DFT results

[TM] tetragonal ordered CaSrSi0.5Ge0.5 in P-4m2, P = 3 GPa: calculated band-gap energy = 0.3 eV
[DFT (LDA)] cubic zirconium trialuminide: calculated band-gap energy = 0.0 eV [experiment: ZrAl3 (tetragonal, I4/mmm): band gap = 0 eV (a metal, no gap)]
[hybrid DFT (HSE06)] orthorhombic Sr2Ga2O5 in Immm: calculated band-gap energy = 3.7 eV
[TASK] trigonal Cd2Zn4S5Se in P3m1: calculated band-gap energy = 2.1 eV
[rSCAN] monoclinic HfZr2PdNi3Sb4 in Pm: calculated band-gap energy = 0.0 eV
[hybrid DFT (HSE06)] trigonal Ta2TiSiC4 in P3m1, P3m1 ordered phase, 10% dissimilar pairs: calculated band-gap energy = 0.0 eV
[TASK] orthorhombic PdSn3 in Pmmn: calculated band-gap energy = 0.0 eV
[hybrid DFT (HSE06)] orthorhombic molybdenum(VI) oxide in Cmcm, [100] axis strained by +2%, remaining dimensions unchanged: calculated band-gap energy = 1.1 eV [experiment: unstrained MoO3 (Pnma): optical gap = 3.05 eV]
[OFR2] monoclinic MgIn2Se2Te2 in C2, (001)-plane biaxial strain: -1.2%: calculated band-gap energy = 1.3 eV
[hybrid DFT (HSE06)] tetragonal dibarium ferrite in P4/mmm, +−+− spin arrangement (remark: doubtful): calculated band-gap energy = 1.6 eV
[DFT (r2SCAN)] δ-TiH2 in Fm-3m, +1% uniaxial strain along [110]: calculated band-gap energy = 0.0 eV [experiment: unstrained TiH2 (Fm-3m): band gap = 0 eV (metallic, no gap)]
[hybrid DFT (HSE06)] alpha-PbO2-type magnesium hydride, uniaxial [010] strain of -1.6%: calculated band-gap energy = 4.7 eV
[hybrid DFT (HSE06)] orthorhombic Pd3Au3In2 in Pmmm: calculated band-gap energy = 0.0 eV
[DFT-PBEsol] orthorhombic Co8InSiAl6 in Fmmm, ↑↓↑↓ spin stacking of (010) planes: calculated band-gap energy = 0.0 eV
[LDA (VWN)] rhombohedral InBiS2 in R-3m, (0001)-plane biaxial strain: +0.8%: calculated band-gap energy = 0.0 eV
[HISS+SOC] orthorhombic YSc2Ge4 in Immm: calculated band-gap energy = 0.0 eV
[hybrid DFT (HSE06)] hexagonal ordered Ba0.5Ca0.5Si2 in P6/mmm: calculated band-gap energy = 0.0 eV
[WC] tetragonal ordered Hf0.5Zr0.5TiMnRu in P-4m2: calculated band-gap energy = 0.0 eV
[DFT (r2SCAN)] orthorhombic BaCu4Se3 in Cmcm, (100)-plane biaxial strain: +1.5% (remark: doubtful: the gap is so narrow that the bands may be crossed or inverted): calculated band-gap energy = 0.0 eV
[HSE12] monoclinic LaYRe2CSi2 in Cm, in the unit cell of LaYFe2CSi2: calculated band-gap energy = 0.0 eV
[DFT-PBEsol] orthorhombic ordered Ba1.5Sr0.5GeO4 in Amm2, +1.5% [100]/[010] shear strain: calculated band-gap energy = 2.5 eV
[hybrid DFT (HSE06)] tetragonal Zn3BN3 in P4/mmm: calculated band-gap energy = 0.0 eV
[CAM-B3LYP] trigonal ordered Mg0.125Cd0.5Zn0.375Te in P3m1: calculated band-gap energy = 4.1 eV
[DFT (r2SCAN)] Co4Ni3Ga in I4/mmm, +0.5% biaxial strain in the (001) plane: calculated band-gap energy = 0.0 eV